Q: What does r2SCAN meta-GGA give for LaCoAlGa [Cmc21, no. 36]?
A: The DOS within ~0.2 eV of E_F is 0.537 states/eV per atom.

Q: What does DFT-LDA give for Sr2Lu2O5 [P4/mmm] (remark: doubtful)?
A: The directionally averaged hole effective mass (harmonic mean) is 1.496 m₀.

Q: What does PET-OMAD-S (machine-learned potential) give for LuMoN3 [Ama2, no. 40]?
A: The average volume per atom is 13.8 Å³/atom.

Task: estimate the DFT (PBEsol) result for ordered MgTiIrIn0.5Al0.5 [P-4m2, no. 115].
Answer: computed minimum direct energy gap 0.959 eV

Q: What does rev-vdW-DF2 give for HfZr2S3Se3 [R3, no. 146] (-0.5% uniaxial strain along [11-20])?
A: The computed minimum direct energy gap is 1.234 eV.

Task: estimate the WC result for TiMnRh2 [P4/mmm] (remark: not the ground state).
Answer: net magnetization 1.00 Bohr magnetons per atom

Q: What does HSE06+D3 give for C2H3P [Cmc21, no. 36] (on the lattice of C2H3As)?
A: The computed minimum direct energy gap is 4.785 eV and the directionally averaged hole effective mass (harmonic mean) is 2.684 m₀.

Task: estimate the TM result for AgCo2Cu2Al5 [C2/m].
Answer: DOS within ~0.2 eV of E_F 0.466 states/eV per atom

Task: estimate the DD-RSH-CAM result for SiSSe [P2221].
Answer: computed electronic band gap 2.88 eV

Q: What does r2SCAN meta-GGA give for TaW4CrN6 [P-6m2, no. 187]?
A: The average volume per atom is 10.3 Å³/atom.

Q: What does MACE-MPA-0 (machine-learned potential) give for CdZrO3 [R-3, no. 148]?
A: The compression modulus is 133 GPa.

Task: estimate the r2SCAN meta-GGA result for WMo4C3 [I4/mcm, no. 140].
Answer: DOS within ~0.4 eV of E_F 0.530 states/eV per atom

Q: What does rVV10 give for C20H16Br2 [P-1, no. 2] (at 1.5 GPa)?
A: The computed electronic band gap is 2.72 eV.

Q: What does rSCAN give for CsHBr2 [I4/mcm, no. 140] (remark: doubtful: it includes the strain energy of another functional's geometry)?
A: The formation energy from the elements is -1.27 eV/atom.

Task: estimate the DFT (PBEsol) result for Cr3C2 [Cmcm, no. 63] (-1.2% uniaxial strain along [010]).
Answer: average volume per atom 8.6 Å³/atom
Experiment gives unstrained Cr3C2 (Pnma) a volume of 8.98 Å³/atom (diffraction).

Q: What does r2SCAN meta-GGA give for HfNbCSb [P-3m1]?
A: The DOS within ~0.2 eV of E_F is 0.390 states/eV per atom.

Task: estimate the r2SCAN meta-GGA result for HfNi2Si2 [I4/mmm, no. 139] (+0.75% uniaxial strain along [100]).
Answer: computed electronic band gap 0.00 eV

Q: What does DFT (PBEsol) give for NdIrSb [I41md, no. 109] (at 3 GPa)?
A: The DOS within ~0.2 eV of E_F is 2.214 states/eV per atom, the electron spin polarization in an energy window around E_F is 80.18 % and the largest local spin magnetic moment μ_spin is 2.984 Bohr magnetons.

Q: What does DFT (PBEsol) give for Au2Cu7Sn3 [P3m1, no. 156]?
A: The formation energy from the elements is 0.04 eV/atom.

Q: What does DFT (PBEsol) give for Sr2Cu2O5 [Pbam, no. 55] (-1% uniaxial strain along [001])?
A: The DOS within ~0.4 eV of E_F is 0.517 states/eV per atom, the energy relative to the unstrained structure is 0.485 meV atom⁻¹ and the uniaxial normal stress (compression negative) is -1.621 GPa.

Task: estimate the r2SCAN meta-GGA result for Ga2Al3NP4 [R3m].
Answer: computed electronic band gap 0.74 eV

Task: estimate the r2SCAN meta-GGA result for Ta3Fe2Au [P4/mmm, no. 123] (remark: doubtful: it includes the strain energy of another functional's geometry).
Answer: formation energy from the elements 0.07 eV/atom

Q: What does PET-OMAD-S (machine-learned potential) give for La3Rh2CdGa2 [Amm2, no. 38] (remark: without LO-TO splitting)?
A: The top zone-centre optical mode is 178 cm⁻¹.

Task: estimate the PET-OMat-S (machine-learned potential) result for CaGd3Cd12 [P-6m2, no. 187].
Answer: single-crystal elastic constant C44 18.67 GPa, isotropic Poisson ratio (VRH) 0.351, polycrystalline longitudinal elastic wave velocity v_l 2.952 km/s, shear sound speed (polycrystalline) 1.414 km/s and Debye temperature from elastic constants 162.6 K

Q: What does PET-OMat-S (machine-learned potential) give for Sr2Rh2Ni [Immm, no. 71]?
A: The formation energy from the elements is -0.16 eV/atom.

Q: What does HSE06 hybrid DFT give for ZrAu6Al [P4/mmm, no. 123]?
A: The average volume per atom is 17.8 Å³/atom.

Q: What does DFT (PBEsol) give for PtFeCo6 [Cmmm, no. 65]?
A: The DOS within ~0.2 eV of E_F is 1.084 states/eV per atom, the electron spin polarization in an energy window around E_F is -66.42 %, the modulus of rigidity (Hill average) is 105.3 GPa, the VRH-averaged elastic modulus E is 274.5 GPa, the largest local spin magnetic moment μ_spin is 2.689 Bohr magnetons and the isotropic Poisson ratio (VRH) is 0.304.

Task: estimate the r2SCAN meta-GGA result for MoNi5Al4 [P4/mmm, no. 123].
Answer: cell length a 2.785 Å, unit-cell parameter c 15.38 Å, density 6.923 g/cm^3, average nearest-neighbor distance 2.478 Å, minimum first-shell coordination distance d_min of Ni 2.450 Å and longest Ni–neighbour distance in the first coordination sphere 2.979 Å

Task: estimate the OFR2 result for SnCdTeSe [P4/mmm, no. 123] (at 2 GPa).
Answer: DOS within ~0.2 eV of E_F 0.167 states/eV per atom and average Fermi velocity 7.844 10⁵ m/s

Task: estimate the rev-vdW-DF2 result for SrCl2 [P63/mmc, no. 194].
Answer: average volume per atom 24.4 Å³/atom
In the lab, SrCl2 (Fm-3m) shows a volume of 28.23 Å³/atom (diffraction).

Q: What does PET-OMat-S (machine-learned potential) give for RhCo3Ag3Cu [P-4m2, no. 115] (remark: without LO-TO splitting)?
A: The top zone-centre optical mode is 229 cm⁻¹.

Task: estimate the r2SCAN meta-GGA result for Fe9Co2Pd [P4/mmm, no. 123].
Answer: DOS within ~0.4 eV of E_F 0.499 states/eV per atom, electron spin polarization in an energy window around E_F -48.73 %, modulus of rigidity (Hill average) 91.54 GPa, VRH-averaged elastic modulus E 235.8 GPa, single-crystal elastic constant C11 311.2 GPa and single-crystal elastic constant C12 97.60 GPa